Calculated properties

Formula  Symmetry  System  Functional  Remark  Result  experiment
Pb2AlTaO6  P4/mmm  -0.5% biaxial strain in the (001) plane  PET-OMAD-S+D3(BJ) (machine-learned potential)  -  atomic volume 11.9 Å³ per atom  -
Fe1 Se4 Ta1  P-6m2, #187  using the FeTaS4 cell parameters  rev-vdW-DF2  -  magnetic moment per atom 0.25 μB/atom  -
SiGe  P3m1  -  PET-MAD-S 1.6 (machine-learned potential)  -  bulk modulus K 77 GPa  -
α-NiS  -  -  DFT-r2SCAN  without LO-TO splitting  highest phonon wavenumber at q = 0 (without LO–TO splitting) 294 cm^-1  NiS (R3m): highest zone-centre phonon 370 cm⁻¹ (Raman)
rock-salt YAs  Fm-3m, #225  -  DFT-PBEsol  -  atomic volume 23.8 Å³ per atom  volume 24.21 Å³/atom (diffraction)
Ag1 Au2  Cmcm, #63  (001)-plane biaxial strain: +1%, cell clamped out of plane  DFT-PBE  -  DOS within ~0.2 eV of EF 0.293 states/eV per atom; average in-plane stress (tensile positive) 2.401 GPa  -
monoclinic Y2O3  -  -  r2SCAN+rVV10  doubtful: it includes the strain energy of another functional's geometry  formation energy from the elements -3.96 eV/atom  Y2O3 (cubic, Ia-3): formation enthalpy -455.4 kcal/mol (298 K)
alpha-quartz SiO2  -  -  PET-OMAD-S+D3(BJ) (machine-learned potential)  without LO-TO splitting  highest phonon wavenumber at q = 0 (without LO–TO splitting) 1119 cm^-1  highest zone-centre phonon 1157 cm⁻¹ (1.5 K, infrared reflectivity fit)